The (100) surface of BaAg2Al2 (I4/mmm) (4.4 Å film) was studied in r²SCAN, where its mean nearest-neighbour distance equals 2.729 angstrom, its geometric slab thickness excluding atomic radii equals 2.537 angstrom and its minimum atomic pair distance r<sub>min</sub> equals 2.541 angstrom. Nb substituting for Ga in Ga2Te5 (I4/m) (12.5% Nb) was studied in HSE, where its calculated largest eigenvalue gap in the neighborhood of the Fermi level equals 0.912 eV, its calculated energy gap between occupied and unoccupied states equals 0.912 eV, its total magnetic moment per cell equals 2 Bohr magnetons and its maximum local spin moment equals 1.439 Bohr magnetons. Experiment gives Ga2Te5 (I4/m) a smallest direct gap of 1.36 eV (film, optical absorption corrected for scattering). Within r²SCAN, Zr4Co7Ge6 (Im-3m) is found to have a density of states N(E) averaged over approximately E<sub>F</sub> ± 0.4 eV of 0.526 states/eV per atom. The (010) surface plane of PtNi<sub>2</sub>Ag<sub>3</sub>O<sub>6</sub> (C2/m) (4.5 Å thick) was studied in HSE, where its maximum local spin moment equals 1.600 Bohr magnetons. Within r²SCAN+SOC, the point defect Rh<sub>Mo</sub> in MoIr<sub>3</sub> (P6<sub>3</sub>/mmc) (1 out of 6) is found to have a density of states N(E) averaged over approximately E<sub>F</sub> ± 0.4 eV of 0.743 states/eV per atom. The (100) surface plane of UCu<sub>2</sub>Si<sub>2</sub> (I4/mmm) (5.8 Å thick) was studied in DFT-LDA, where its work function Φ equals 4.32 eV. Within r²SCAN, Sc<sub>2</sub>SnO<sub>2</sub> (I4/mmm) (remark: without LO-TO splitting) is found to have a maximum zone-center phonon frequency (no LO-TO splitting) of 625 cm⁻¹. Within LAK, the (010) surface of SrTlO2Br (P21/m) (8.7 Å film) is found to have a calculated energy band gap of 2.62 eV. Cd substituting for Al in HfRh4Zn2Al (P4/mmm) (1 in 4) was studied in GAM (remark: doubtful: it includes the strain energy of another functional's geometry), where its ΔE<sub>sub</sub> equals 2.15 eV. Ti<sub>3</sub>Ir<sub>2</sub>CuGaAl<sub>2</sub> (Amm2) was studied in HSE, where its calculated energy band gap equals 0.00 eV. Within DFT-LDA, rock-salt hafnium(III) nitride is found to have a density of states N(E) averaged over approximately E<sub>F</sub> ± 0.4 eV of 0.304 states/eV per atom. Within r²SCAN, the (010) surface of PbN3Br (Pnma) (8.4 Å film) is found to have a specific surface energy of 0.15 J/m2. Within DFT-LDA, the point defect Fe<sub>Mo</sub> (next to 6 Mo, 4 Nb and 4 Ti) in Ti<sub>2</sub>NbMo<sub>3</sub> (C2) (1 out of 12) (remark: doubtful: it includes the strain energy of another functional's geometry) is found to have a ΔE<sub>sub</sub> of 0.15 eV. Within r²SCAN+rVV10, Ti<sub>2</sub>SnPtS<sub>8</sub> (P3m1) is found to have a lattice parameter along the a axis of 3.518 angstrom and a lattice parameter c of 22.74 angstrom. Cu3SbTe4 (Pmn21) was studied in r²SCAN+D4, where its density of states N(E) averaged over approximately E<sub>F</sub> ± 0.4 eV equals 0.370 states/eV per atom. Within HSE, the (110) surface plane of Sc<sub>4</sub>TiIn<sub>5</sub> (P4/mmm) (6.6 Å thick) is found to have a calculated energy band gap of 0.00 eV.